{"formula": "AsLuSb", "sg": "#5", "xc": "DFT-PBEsol", "atomic volume [Å³ per atom]": 23.0}
{"formula": "B2 AuMg", "sg": "#221", "case": "+3.6% uniaxial strain along [001]", "xc": "revPBE", "density of electronic states g(E) within roughly 0.2 eV on either side of the Fermi level [states/eV per atom]": 0.292, "average band velocity magnitude at EF [10⁵ m/s]": 13.26, "uniaxial stress σ (positive in tension) [GPa]": 1.478}
{"formula": "GeSiO4", "sg": "Imm2", "xc": "SevenNet-0+D3(BJ) (machine-learned potential)", "configurational energy (P-421m ordering taken as zero) [meV per atom]": 4.042}
{"formula": "2H-CuScO2", "sg": "P63/mmc", "xc": "PET-OMat-S (machine-learned potential)", "atomic volume [Å³ per atom]": 13.1, "experiment": "volume = 12.77 Å³/atom (100 K, diffraction)"}
{"formula": "NbO5V", "sg": "#8", "case": "-0.8% biaxial strain in the (001) plane", "xc": "rSCAN", "hole effective mass mh* harmonically averaged over directions [mₑ]": 2.055}
{"formula": "Au3In", "sg": "Pm-3m", "xc": "PET-MAD-S 1.6 (machine-learned potential)", "formation energy from the elements [eV per atom]": -0.10}
{"formula": "Cd2MgS4Zn", "sg": "#160", "xc": "DFT (LDA)", "atomic volume [Å³ per atom]": 22.4}
{"formula": "SiSn", "sg": "#156", "case": "-1.5% biaxial strain in the (0001) plane", "xc": "DFT-PBEsol", "remark": "doubtful: the gap is so narrow that the bands may be inverted", "hole effective mass mh* harmonically averaged over directions [mₑ]": 0.119}
{"formula": "Cu2TlS2", "sg": "I4/mmm", "xc": "rev-vdW-DF2", "atomic volume [Å³ per atom]": 19.0, "experiment": "volume = 19.09 Å³/atom (diffraction)"}
{"formula": "NbO6Pb2Sc", "sg": "#25", "case": "-3% biaxial strain in the (010) plane", "xc": "DFT-PBEsol", "hole effective mass mh* harmonically averaged over directions [mₑ]": 0.462, "E_strain [meV per atom]": 20.28, "mean in-plane stress (negative in compression) [GPa]": -8.256}
{"formula": "yttrium orthoniobate", "sg": "#13", "case": "+2.4% biaxial strain in the (001) plane", "xc": "PBE0@PBE", "computed energy gap [eV]": 6.08, "experiment": "unstrained YNbO4 (monoclinic fergusonite, C2/c): band gap = 4.55 eV (powder, UV-vis diffuse reflectance)"}
{"formula": "N3Ti2Zr", "sg": "#139", "case": "+1% biaxial strain in the (001) plane", "xc": "DFT-PBEsol", "density of electronic states g(E) within roughly 0.2 eV on either side of the Fermi level [states/eV per atom]": 0.388, "E_strain [meV per atom]": 4.128, "mean in-plane stress (negative in compression) [GPa]": 6.307}
{"formula": "Au2CdGePt2", "sg": "#187", "xc": "MACE-MPA-0 (machine-learned potential)", "modulus of rigidity (Hill average) [GPa]": 10.63, "aggregate Young's modulus Y (VRH) [GPa]": 31.07, "single-crystal elastic constant C11 [GPa]": 160.0, "single-crystal elastic constant C12 [GPa]": 140.7, "single-crystal elastic constant C13 [GPa]": 105.5, "single-crystal elastic constant C33 [GPa]": 192.7}
{"formula": "D022 TiAl3", "sg": "I4/mmm", "case": "+3% biaxial strain in the (001) plane", "xc": "MACE-MPA-0 (machine-learned potential)", "E_strain [meV per atom]": 21.90, "mean in-plane stress (negative in compression) [GPa]": 6.978}
{"formula": "beta-tritin tetranitride", "xc": "DFT (r2SCAN)", "atomic volume [Å³ per atom]": 16.7}
{"formula": "CdSnGe2O7", "sg": "C2", "case": "+2% uniaxial strain along [100]", "xc": "DFT (LDA)", "effective mass of electrons [mₑ]": 0.23}
{"formula": "HfSnSi2O8", "sg": "I-4m2", "xc": "DFT-PBE", "single-crystal elastic constant C13 [GPa]": 137.5, "single-crystal elastic constant C33 [GPa]": 431.6, "single-crystal elastic constant C44 [GPa]": 90.41}
{"formula": "CaCl6PbSn", "sg": "#149", "case": "+1.2% biaxial strain in the (0001) plane", "xc": "DFT-PBE", "computed energy gap [eV]": 2.89}
{"formula": "Si11Sn", "sg": "#21", "case": "-1.6% biaxial strain in the (001) plane", "xc": "GFN1-xTB (tight binding)", "density of electronic states g(E) within roughly 0.4 eV on either side of the Fermi level [states/eV per atom]": 0.502, "E_strain [meV per atom]": 7.281, "mean in-plane stress (negative in compression) [GPa]": -4.259}
{"formula": "D03 AlCu3", "sg": "#225", "xc": "MACE-MPA-0 (machine-learned potential)", "bulk elastic modulus [GPa]": 133}
{"formula": "Zr3SnS8", "case": "sheet", "xc": "AM05", "formation energy from the elements [eV per atom]": -1.17}
{"formula": "As4CMoTi4", "sg": "#156", "xc": "DFT-PBE", "remark": "doubtful", "formation energy from the elements [eV per atom]": -0.52}
{"formula": "TiVO4", "sg": "Cmmm", "case": "-0.5% biaxial strain in the (010) plane", "xc": "DFT-PBEsol", "atomic volume [Å³ per atom]": 9.9}
{"formula": "Ge2NbSi6Ti2Zr", "sg": "#21", "case": "+1.6% biaxial strain in the (010) plane", "xc": "DFT (r2SCAN)", "remark": "doubtful", "E_strain [meV per atom]": 6.964}